compound  space group  system  experiment  method  result
hexagonal Li3P  P63/mmc  +2% biaxial strain in the (0001) plane  unstrained Li3P (Na3As type, P63/mmc): density 1.43 g/cm³ (298 K); unstrained Li3P (P63/mmc): a = 4.229, c = 7.557 Å (167 K, diffraction)  PBEsol  unit cell dimension a 4.314 Å; c-axis lattice parameter 7.547 Å; ρ_calc 1.414 g/cm³; mean nearest-neighbour distance 2.502 Å; minimum distance from P to its nearest neighbors 2.491 Å; distance from P to its farthest first-shell neighbor 2.791 Å
Mg4InCrO7  P63/mmc  -  -  PBE+U  unit cell dimension a 3.346 Å; c-axis lattice parameter 32.83 Å